Computed values

Formula	Space group	Case	measured	Method	Result
KSrCO3F	P-6m2	-3% biaxial strain parallel to (0001)	unstrained KSrCO3F (P-6m2): a = 5.26, c = 4.696 Å	DFT-r2SCAN	a 5.095 Å; cell length c 4.769 Å; density 3.187 g/cm³; average nearest-neighbour interatomic distance 1.833 Å; shortest K–X distance (X in the first shell) 2.900 Å; longest K–X distance (X = first-shell neighbor) 2.941 Å
ZnAl4P4S	R3m	-	-	MACE-MPA-0 (machine-learned potential)	bulk modulus K 88 GPa
Ti10CdIn	C2/m	under uniaxial strain of -1% in the [100] direction	-	DFT (LDA)	volume 17 Å3/atom
Pd4Ni	I4/mmm	under uniaxial strain of +1% in the [110] direction	-	PBEsol+DMFT	highest long-lived on-site d-electron moment in the paramagnetic (PM) phase 0.666 μ_B; maximum equal-time d-shell moment 1.074 μ_B; effective mass enhancement 1.615